First-principles data

PBEsol, at 300 K with vibrations, on the crystal relaxed again in that run on rock salt rubidium chloride (Fm-3m) finished: atomic volume = 36.3 A^3/atom; vs experiment: volume 35.60 Å³/atom (diffraction)
vdW-DF-cx run on monoclinic CdP4 (cadmium tetraphosphide) (P21/c) finished: a = 5.240 Å, unit cell dimension b = 5.135 Å, lattice parameter c = 7.624 Å, angle between the a and c axes = 99.36 deg; vs experiment: a = 5.27, b = 5.19, c = 7.66 Å (X-ray diffraction, on the paper's own axes)
GGA-PBE run on orthorhombic SmScO3 (samarium scandate) (Pnma) finished: elastic stiffness coefficient c33 = 277 GPa, elastic stiffness coefficient c44 = 80.9 GPa, elastic stiffness coefficient c66 = 98.9 GPa
HSE06+D3 run on rhombohedral Li2MoO4 (lithium molybdate) (R-3) finished: optical dielectric constant = 2.73
r2SCAN+D4 run on orthorhombic Pb2V3O18Se5 (Pnma) finished: theoretical band-gap energy = 1.81 eV; vs experiment: Pb2V3O18Se5 (orthorhombic): band gap 3.14 eV
GGA-PBE run on orthorhombic ZnSeO3 (zinc selenite) (Pbca) finished: theoretical band-gap energy = 3.98 eV
r2SCANh run on cubanite (Fe2CuS3) finished: bulk modulus K = 69 GPa; vs experiment: bulk modulus 64 GPa (orthorhombic cubanite, powder, 300 K, XRD volume compression)
r2SCANh run on monoclinic WCl4 (tungsten tetrachloride) (C2/m) finished: atomic volume = 24.8 A^3/atom
optB88-vdW run on C15 Rh2Gd finished: a = 7.560 Å; vs experiment: a = 7.525 Å (MgCu2 type)
r2SCAN+rVV10 run on rutile (titanium dioxide) finished: a = 4.584 Å, lattice parameter c = 2.951 Å; vs experiment: a = 4.593 Å (rutile)
AM05 run on Ni2ZrAl (Fm-3m) finished: atomic volume = 13.9 A^3/atom
revPBE run on rhombohedral Tl3AsSe3 (thallium arsenic selenide) (R3m) (remark: it relaxed far from the starting structure) finished: atomic volume = 36.8 A^3/atom; vs experiment: volume 28.50 Å³/atom (diffraction)
GGA-PBEsol run on monoclinic TaCl3 (tantalum trichloride) (C2/m) finished: theoretical minimum direct band gap = 0.29 eV
vdW-DF-cx run on marcasite-type iron diselenide finished: bulk modulus K = 133 GPa; vs experiment: bulk modulus 114.1 GPa (marcasite, single crystal, 298 K, third-order Birch-Murnaghan fit, K0' fixed at 4.6, single-crystal X-ray diffraction)
HSE06+D3 run on MAX-phase chromium aluminum carbide finished: formation energy = 0.07 eV per atom
vdW-DF-cx run on BiMnO3 (C2/c) (remark: the same as without the splitting, since it is a metal in vdW-DF-cx) finished: highest zone-center phonon frequency with LO-TO splitting = 528 1/cm